DFT results

Ir₂CuZn (P4mm) by PET-MAD-S 1.6 (machine-learned potential) -> atomic volume 13.4 Å³ per atom
YAg₂Zn₂ (I4/mmm), -2.4% biaxial strain in the (110) plane by PBEsol -> atomic volume 18.2 Å³ per atom
Ge3Si (Pmma) by PBEsol -> atomic volume 22.0 Å³ per atom
Hg₄Se₂STe (Pm) by Stillinger-Weber (force field) -> atomic volume 28.6 Å³ per atom
zinc metatitanate (Cmc2₁), +1.5% uniaxial strain along [010] by optB86b-vdW -> atomic volume 10.8 Å³ per atom
BiSbSSe₂ (Cm) by SevenNet-0+D3(BJ) (machine-learned potential) -> atomic volume 26.4 Å³ per atom
Sc₃Cu₂Zn (P4/mmm), +0.5% uniaxial strain along [110] by r2SCAN+D3(BJ)-ATM -> atomic volume 17.2 Å³ per atom
AlInSbBi (Pmm2), -0.8% biaxial strain in the (010) plane by PET-OMAD-S+D3(BJ) (machine-learned potential) -> atomic volume 31.7 Å³ per atom
SrCaBiI (R3m) by HSE12s -> atomic volume 38.9 Å³ per atom
HfSeTe (P3m1) by LDA -> atomic volume 25.6 Å³ per atom
Co₂RhNi₃Zn₆ (Immm) by MACE-MPA-0 (machine-learned potential) -> atomic volume 12.5 Å³ per atom
Ti₂NiAu (P4mm), -2.4% biaxial strain in the (100) plane by PBEsol -> atomic volume 14.5 Å³ per atom
Cr₆Al₂GaC₃ (C2/m) by MACE-MPA-0 (machine-learned potential) -> atomic volume 11.0 Å³ per atom
NaHO (Cmc2₁) by r2SCAN -> atomic volume 9.9 Å³ per atom [experimental value: NaHO (P21/m): volume 10.98 Å³/atom (diffraction)]
RbYLuF₇ (Amm2) by PET-MAD-S 1.6+D3(BJ) (machine-learned potential) -> atomic volume 16.6 Å³ per atom
RbK₂NaBr₄ (P2/m), -1.5% biaxial strain in the (001) plane by MACE-MPA-0 (machine-learned potential) -> atomic volume 35.9 Å³ per atom
IrIn₆ (P4/mmm), -3% biaxial strain in the (110) plane by r2SCAN -> atomic volume 23.5 Å³ per atom
LaPtIrGe₂ (I4̄m2) by r2SCAN -> atomic volume 18.9 Å³ per atom
L12 NbCo3 (Pm-3m) by r2SCAN -> atomic volume 11.7 Å³ per atom
ScHfMo₄ (F4̄3m) by r2SCAN -> atomic volume 18.0 Å³ per atom
BaCdS₂ (R3̄m) by rMS-RPBEl -> atomic volume 40.8 Å³ per atom [experimental value: BaCdS2 (Pnma): volume 26.38 Å³/atom (diffraction)]
Ca3Ag2Zn (P2/m) by r2SCAN+D3(BJ) -> atomic volume 24.1 Å³ per atom
IrRu (I4₁/amd) by LAK -> atomic volume 14.3 Å³ per atom
GaAl₂As₃ (I4̄m2), +2% uniaxial strain along [001] by PET-MAD-S 1.6 (machine-learned potential) -> atomic volume 23.1 Å³ per atom